DFT results

According to DFT-r2SCAN, monoclinic iridium ditelluride [C2/m] (remark: metallic, and in good metals electrons carry most of the heat) has a κ_e (Wiedemann–Franz, 300 K) of 24 W m⁻¹ K⁻¹, a Pugh's ratio B/G of 1.80, a longitudinal acoustic velocity of 4.04 km/s, a transverse speed of sound of 2.28 km/s, an average elastic wave velocity v_m of 2.54 km/s, a θ_Debye of 261 K and a minimum lattice thermal conductivity κ_min of 0.57 W m⁻¹ K⁻¹. Experimentally, it has a Debye temperature of 240 K (polycrystal, calorimetric, low-temperature specific heat).
At the DFT-r2SCAN level, orthorhombic La2Mg4NiCu [Amm2] (remark: metallic, and in good metals electrons carry most of the heat) shows a κ_e (Wiedemann–Franz, 300 K) of 17 W m⁻¹ K⁻¹, a Pugh's ratio B/G of 1.89, a longitudinal acoustic velocity of 4.37 km/s, a transverse speed of sound of 2.43 km/s, an average elastic wave velocity v_m of 2.71 km/s, a θ_Debye of 284 K and a minimum lattice thermal conductivity κ_min of 0.64 W m⁻¹ K⁻¹.
At the DFT-r2SCAN level, Zr2InC MAX phase (remark: metallic, and in good metals electrons carry most of the heat) shows a κ_e (Wiedemann–Franz, 300 K) of 48 W m⁻¹ K⁻¹, a Pugh's ratio B/G of 1.43, a longitudinal acoustic velocity of 5.93 km/s, a transverse speed of sound of 3.57 km/s, an average elastic wave velocity v_m of 3.95 km/s, a θ_Debye of 445 K and a minimum lattice thermal conductivity κ_min of 1.0 W m⁻¹ K⁻¹.
According to DFT-r2SCAN, cubic ScMgCuAu [F-43m] (remark: metallic, and in good metals electrons carry most of the heat) has a κ_e (Wiedemann–Franz, 300 K) of 50 W m⁻¹ K⁻¹, a Pugh's ratio B/G of 2.44, a longitudinal acoustic velocity of 4.36 km/s, a transverse speed of sound of 2.25 km/s, an average elastic wave velocity v_m of 2.51 km/s, a θ_Debye of 290 K and a minimum lattice thermal conductivity κ_min of 0.74 W m⁻¹ K⁻¹.
According to DFT-r2SCAN, orthorhombic Zr4GaC2 [Cmcm] (remark: metallic, and in good metals electrons carry most of the heat) has a κ_e (Wiedemann–Franz, 300 K) of 19 W m⁻¹ K⁻¹, a Pugh's ratio B/G of 1.55, a longitudinal acoustic velocity of 6.70 km/s, a transverse speed of sound of 3.95 km/s, an average elastic wave velocity v_m of 4.37 km/s, a θ_Debye of 511 K and a minimum lattice thermal conductivity κ_min of 1.3 W m⁻¹ K⁻¹.
According to DFT-r2SCAN, tetragonal Cu3BS4 [I-42m] (remark: metallic, and in good metals electrons carry most of the heat) has a κ_e (Wiedemann–Franz, 300 K) of 23 W m⁻¹ K⁻¹, a Pugh's ratio B/G of 2.64, a longitudinal acoustic velocity of 5.97 km/s, a transverse speed of sound of 2.99 km/s, an average elastic wave velocity v_m of 3.36 km/s, a θ_Debye of 400 K and a minimum lattice thermal conductivity κ_min of 1.1 W m⁻¹ K⁻¹.
According to DFT-r2SCAN, tetragonal Sc3Ir2Zn [P4/mmm] (remark: metallic, and in good metals electrons carry most of the heat) has a κ_e (Wiedemann–Franz, 300 K) of 57 W m⁻¹ K⁻¹, a Pugh's ratio B/G of 1.82, a longitudinal acoustic velocity of 4.92 km/s, a transverse speed of sound of 2.77 km/s, an average elastic wave velocity v_m of 3.08 km/s, a θ_Debye of 356 K and a minimum lattice thermal conductivity κ_min of 0.87 W m⁻¹ K⁻¹.
At the DFT-r2SCAN level, cubic CaBe13 [Fm-3c] (remark: metallic, and in good metals electrons carry most of the heat) shows a κ_e (Wiedemann–Franz, 300 K) of 46 W m⁻¹ K⁻¹, a Pugh's ratio B/G of 0.79, a longitudinal acoustic velocity of 11.8 km/s, a transverse speed of sound of 8.08 km/s, an average elastic wave velocity v_m of 8.79 km/s, a θ_Debye of 1232 K and a minimum lattice thermal conductivity κ_min of 3.4 W m⁻¹ K⁻¹.